In the lab, BeO (bromellite, P63mc) shows a highest zone-centre phonon of 1097 cm⁻¹ (Raman). At the PET-OMAD-S (machine-learned potential) level, BeO (beryllium oxide) (space group Pm-3n) (remark: without LO-TO splitting) shows a highest optical phonon frequency at Γ of 1013 cm-1. According to SevenNet-l3i5 (machine-learned potential), PdNiGe (space group P4/nmm) (remark: without LO-TO splitting) has a highest optical phonon frequency at Γ of 283 cm-1. At the BLYP+SOC level, CuIn2PSe2 (space group I-4m2) (at 2 GPa) (remark: without LO-TO splitting) shows a highest optical phonon frequency at Γ of 293 cm-1. According to MACE-MPA-0 (machine-learned potential), HfZrIn (space group P4/nmm) (remark: without LO-TO splitting) has a highest optical phonon frequency at Γ of 158 cm-1. According to DFT-PBEsol, BaCu2As2 (space group P4/nmm) (remark: without LO-TO splitting) has a highest optical phonon frequency at Γ of 197 cm-1. At the HSE06+D3(BJ) level, Mo3SnS7Te (space group P3m1) (remark: without LO-TO splitting) shows a highest optical phonon frequency at Γ of 480 cm-1. According to rVV10, TiMo3Se2Te6 (space group P3m1) (+2% uniaxial strain along [1-100]) (remark: without LO-TO splitting) has a highest optical phonon frequency at Γ of 293 cm-1. According to PET-OMat-S (machine-learned potential), IrCuPt4 (space group I422) (remark: without LO-TO splitting) has a highest optical phonon frequency at Γ of 314 cm-1. At the HISS level, V2Fe (space group P-3m1) (at 2.5 GPa) (remark: without LO-TO splitting) shows a highest optical phonon frequency at Γ of 341 cm-1. At the SevenNet-0 (machine-learned potential) level, Ba2FeAuN (space group P4/mmm) (remark: without LO-TO splitting) shows a highest optical phonon frequency at Γ of 651 cm-1. According to r²SCAN+D3(BJ), Hf4SSe7 (space group P3m1) (remark: without LO-TO splitting) has a highest optical phonon frequency at Γ of 306 cm-1. At the BEEF-vdW level, Pb2ZnO2Cl2 (space group C2/m) (remark: without LO-TO splitting) shows a highest optical phonon frequency at Γ of 563 cm-1. At the vdW-DF-C09 level, PS (space group C2/c) (at 4 GPa) (remark: without LO-TO splitting) shows a highest optical phonon frequency at Γ of 448 cm-1. According to HISS, Ir4P4Te3S (space group R3) (remark: without LO-TO splitting) has a highest optical phonon frequency at Γ of 436 cm-1. At the hybrid DFT (HSE06) level, MgCd5Te6 (space group C222) (+4.5% shear strain between [010] and [001]) (remark: without LO-TO splitting) shows a highest optical phonon frequency at Γ of 248 cm-1. According to DFT-PBEsol, Mg2Be2SSe3 (space group P3m1) (remark: without LO-TO splitting) has a highest optical phonon frequency at Γ of 588 cm-1. At the DFT-PBEsol level, W2SiGe3 (space group C2) (remark: without LO-TO splitting) shows a highest optical phonon frequency at Γ of 317 cm-1. At the DFT (r2SCAN) level, CsK2Tl2H5 (space group C2/m) (remark: without LO-TO splitting) shows a highest optical phonon frequency at Γ of 770 cm-1. According to CHGNet 0.3.0 (machine-learned potential), PtAu2 (space group C2/m) (-2.4% uniaxial strain along [100]) (remark: without LO-TO splitting) has a highest optical phonon frequency at Γ of 117 cm-1. According to DFT-PBEsol, ZnSc2HfO6 (space group R-3) (remark: without LO-TO splitting) has a highest optical phonon frequency at Γ of 649 cm-1. At the EAM (force field) level, PdAu5 (space group Cmmm) (remark: without LO-TO splitting) shows a highest optical phonon frequency at Γ of 140 cm-1. According to hybrid DFT (HSE06), L10 NiFe (space group P4/mmm) (-3% uniaxial strain along [100]) (remark: without LO-TO splitting) has a highest optical phonon frequency at Γ of 266 cm-1. According to DFT-PBEsol, alpha-TiAu (+2.4% uniaxial strain along [001]) (remark: without LO-TO splitting) has a highest optical phonon frequency at Γ of 285 cm-1. According to DFT (r2SCAN), Ca2Pd3Au (space group R-3m) (remark: without LO-TO splitting) has a highest optical phonon frequency at Γ of 235 cm-1. According to DFT (LDA), SiH3Cl (space group Cmc21) (at 4 GPa) (remark: without LO-TO splitting) has a highest optical phonon frequency at Γ of 2251 cm-1. At the PET-OMAD-S (machine-learned potential) level, B33 HfNi (space group Cmcm) (remark: without LO-TO splitting) shows a highest optical phonon frequency at Γ of 219 cm-1. Experiment gives unstrained NbS2 (3-layer polytype, R3m) a highest zone-centre phonon of 450 cm⁻¹ (Raman spectroscopy). At the optB88-vdW level, 3R-niobium disulfide (+2.25% shear strain between [11-20] and [1-100]) (remark: without LO-TO splitting) shows a highest optical phonon frequency at Γ of 376 cm-1. At the DFT (r2SCAN) level, Co2AlSi (space group Fm-3m) (+0.8% biaxial strain in the (110) plane) (remark: without LO-TO splitting) shows a highest optical phonon frequency at Γ of 378 cm-1. According to PET-MAD-S 1.6 (machine-learned potential), AlSb3S2Se4 (space group Cm) (remark: without LO-TO splitting) has a highest optical phonon frequency at Γ of 470 cm-1. According to PET-OMat-S (machine-learned potential), Rb2CaMgSb2 (space group P-4m2) (remark: without LO-TO splitting) has a highest optical phonon frequency at Γ of 211 cm-1. At the DFT-PBEsol level, BeZn3S4 (space group R3m) (+0.8% uniaxial strain along [1-100]) (remark: without LO-TO splitting) shows a highest optical phonon frequency at Γ of 591 cm-1. At the MACE-MPA-0+D3(BJ) (machine-learned potential) level, In3Ga4P6As (space group R3m) (+3% biaxial strain in the (0001) plane) (remark: without LO-TO splitting) shows a highest optical phonon frequency at Γ of 355 cm-1.